Simulation summary

Q: What does rVV10 give for GeSb2S2Te2 [R3m]?
A: The atomic volume is 28.4 Å3/atom.

Q: What does PBEsol give for a substitutional antimony impurity at the silicon site in zinc-blende Si0.5Ge0.5 (1 out of 16)?
A: The substitution energy is 0.84 eV.

Task: estimate the PET-OMAD-S (machine-learned potential) result for thallium lead iodide (TlPbI3) [Cmcm].
Answer: atomic volume 39.6 Å3/atom
In the lab, it shows a volume of 40.81 Å³/atom (diffraction).

Task: estimate the PET-OMat-S (machine-learned potential) result for Co2Ni2GeSi3 [Pm].
Answer: atomic volume 12.3 Å3/atom

Task: estimate the PBEsol result for a substitutional nitrogen impurity at the hydrogen site in actinium hydride (AcH2) [Fm-3m] (1 out of 32).
Answer: substitution energy -0.84 eV

Task: estimate the LDA result for a (100)-oriented surface of t-ZrO2 (thickness t = 9.0 Å).
Answer: computed minimum direct band gap 2.898 eV
As measured, ZrO2 (tetragonal, P42/nmc) has a smallest direct gap of 5.87 eV (film, nanostructure, 5 nm layers in Al2O3 nanolaminate, Al2O3 absorption subtracted, optical transmission and reflection).

Q: What does PBE give for the (010) surface of Cu3In2AlO6 [C2/m] (14.4 Å film)?
A: The mean nearest-neighbour (NN) spacing is 1.915 Å, the separation of the film's two opposite outermost atomic planes is 12.62 Å and the shortest nearest-neighbor distance is 1.842 Å.

Task: estimate the r2SCAN result for ordered Hf1.5Zr0.5Ga [Fmm2].
Answer: atomic volume 19.7 Å3/atom

Q: What does PBEsol give for PbGeSi [C2]?
A: The a-axis length is 7.425 Å, the lattice constant b is 12.97 Å, the c-axis length is 3.899 Å, the density is 6.427 g cm⁻³, the mean nearest-neighbour (NN) spacing is 2.489 Å and the avg. distance from Pb to its 4 NNs is 2.899 Å.

Task: estimate the PET-MAD-S 1.6 (machine-learned potential) result for Mg2GeSiN4 [Pc].
Answer: heat of formation -1.08 eV/atom

Q: What does PBE give for Fe2Ni intermetallic [I4/mmm]?
A: The magnetic moment per atom is 1.86 μB/atom.

Task: estimate the PET-MAD-S 1.6+D3(BJ) (machine-learned potential) result for Rb4B4Se9S3 [P1].
Answer: heat of formation -0.75 eV/atom

Task: estimate the PBEsol result for a (11-20)-oriented surface of ordered Hf0.5Zr0.5N [P-6m2] (thickness t = 4.7 Å).
Answer: density of states N(E) averaged over approximately EF ± 0.2 eV 0.654 states/eV per atom

Task: estimate the PBEsol result for a (100)-oriented surface of ordered AlP0.6As0.4 [Imm2] (thickness t = 7.9 Å).
Answer: mean nearest-neighbour (NN) spacing 2.361 Å, separation of the film's two opposite outermost atomic planes 6.544 Å and shortest nearest-neighbor distance 2.329 Å

Q: What does LDA give for molybdenum phosphide (MoP) [P3m1]?
A: The density of states N(E) averaged over approximately EF ± 0.4 eV is 0.378 states/eV per atom.

Task: estimate the HSE06 result for the (11-20) surface of wurtzite InN [P63mc] (9.0 Å film).
Answer: ionization potential (IP) 5.98 eV